Calculated properties

With mBJ, we obtain for RaMg2SeS2 (Immm) a calculated bandgap of 3.14 eV.
With GGA-PBEsol, we obtain for Ga7PAs6 (I-4m2, no. 119) a calculated bandgap of 0.59 eV.
With HSE03, we obtain for Ca3GeO (Imma) (+2.25% biaxial strain in the (001) plane) a calculated bandgap of 0.46 eV. Experimentally, Ca3GeO (Imma) has an optical gap of 0.8 eV (from a Tauc plot for a direct gap, at room temperature, by diffuse reflectance, on a pressed powder).
Calculations on ordered Zr0.5Ti2.5Sn (I4/mmm, no. 139) with HISS yield a calculated bandgap of 0.00 eV.
With AM05, we obtain for HfZr2 (P6/mmm, no. 191) (-0.5% (0001) biaxial strain) a calculated bandgap of 0.00 eV. In experiments on unstrained HfZr2 (phase not stated), the band gap is 0 eV (a metal, no gap).
With LDA+U, we obtain for TiGe3O8 (C222, no. 21) a calculated bandgap of 3.01 eV.
With HSE06 hybrid DFT, we obtain for ordered GeSe0.75S0.25 (Pm, no. 6) a calculated bandgap of 1.49 eV. When GeSe0.75S0.25 (alloy, Pnma) is measured, the band gap is 1.27 eV (nanostructure, diffuse reflectance).
Calculations on V6IrGe (Pm-3, no. 200) with HSE06 hybrid DFT yield a calculated bandgap of 0.00 eV.